Simulation summary

Compound, Space group, experiment, Functional, V/N [Å³ per atom]
CsCrIBr2, P4/mmm, -, r²SCAN+U+rVV10, 32
AgAuIn2Se4, Pc, -, r²SCAN+rVV10, 27
TlSiBO4, R-3, -, GGA-PBE, 16
Mn5GeSb2, P21/m, -, r²SCAN, 19
antiperovskite K3OI, -, volume = 29.49 Å³/atom (diffraction), GGA-PBE, 31
SrFeO4, I41/amd, -, r²SCANh, 15
Cs2CuNiO4, P42/m, -, r²SCAN+U, 17
TlMgPS4, I222, -, r²SCAN+rVV10, 26